{"compound": "SnPBr", "space_group": "P3m1", "method": "HSE06@PBE", "calculated energy band gap [eV]": 1.2}
{"compound": "In6P5As", "space_group": "Pm", "system": "ε_biax = +1% in the (001) plane", "method": "HSE06", "calculated smallest direct gap [eV]": 1.172}
{"compound": "ThNi2Ge2", "space_group": "I4/mmm", "system": "biaxially strained by +1.5% in the (001) plane, cell otherwise fixed", "method": "PBEsol", "DOS within ~0.2 eV of EF [states/eV per atom]": 0.565, "strain-induced change in total energy [meV atom⁻¹]": 7.686, "average in-plane stress (tensile positive) [GPa]": 4.749}
{"compound": "Mo2NbN3", "space_group": "P-3m1", "method": "PET-MAD-S 1.6 (machine-learned potential)", "C11 [GPa]": 332.3, "C12 [GPa]": 236.0, "C13 [GPa]": 259.1, "C33 [GPa]": 291.5, "C44 [GPa]": 124.8}
{"compound": "TaNbC2", "space_group": "P-6m2", "system": "+1% uniaxial strain along [11-20]", "method": "PBE", "volume [Å3/atom]": 13}
{"compound": "Al2PN", "space_group": "P-4m2", "method": "revPBE", "total DOS at the Fermi energy [states/eV per atom]": 0.084}
{"compound": "BiSb3S3Te3", "system": "sheet, +6% biaxial strain in its plane", "method": "LAK", "remark": "doubtful", "ionisation energy [eV]": 5.2}
{"compound": "zincblende mercuric telluride", "experiment": "volume = 33.50 Å³/atom (diffraction)", "method": "optB88-vdW", "volume [Å3/atom]": 38}
{"compound": "LaB6", "space_group": "Pm-3m", "system": "-1.5% uniaxial strain along [001]", "experiment": "unstrained LaB6 (cubic, CsCl type, Pm-3m): density = 4.72 g/cm³", "method": "r2SCAN", "mass per unit volume [g/cm^3]": 4.791, "average nearest-neighbor distance [Å]": 1.849, "shortest La–X distance (X in the first shell) [Å]": 3.031, "maximum first-shell La–neighbour separation r_max [Å]": 3.050, "mean ε_trans [%]": 0.077}
{"compound": "RuCo6Ni", "space_group": "Pm", "method": "PBEsol", "DOS within ~0.2 eV of EF [states/eV per atom]": 1.360, "spin polarisation near the Fermi level [%]": -36.76, "highest spin magnetic moment among all atomic sites [μB]": 1.659}
{"compound": "B2 ruthenium aluminide", "experiment": "shear modulus = 106 GPa (polycrystal, experimental column of Table 8), Young's modulus = 267 GPa", "method": "PBE", "DOS within ~0.2 eV of EF [states/eV per atom]": 0.801, "mean Fermi speed [10⁵ m/s]": 5.530, "GH [GPa]": 107.0, "VRH-averaged elastic modulus E [GPa]": 272.8, "C11 [GPa]": 315.9, "C12 [GPa]": 144.4}
{"compound": "anti-Ruddlesden-Popper Sr4Sb2O", "method": "PBE", "lowest optical phonon frequency at Γ (imaginary shown as negative) [cm^-1]": -46.15}
{"compound": "Mg7MnAs4", "space_group": "P-42m", "system": "at p = 1 GPa", "method": "PBEsol", "total magnetic moment per atom [μ_B/atom]": 0.2}
{"compound": "LiAgCo2O4", "space_group": "C2/m", "method": "RPBE", "E_f [eV atom⁻¹]": -0.9}
{"compound": "AgCu2Al", "space_group": "F-43m", "system": "at 1.5 GPa", "method": "PET-OMAD-S (machine-learned potential)", "volume [Å3/atom]": 13}
{"compound": "PbSnP2", "space_group": "R3m", "method": "LDA", "remark": "doubtful: the gap is so narrow that the bands may be inverted", "average electron effective mass [m₀]": 0.35}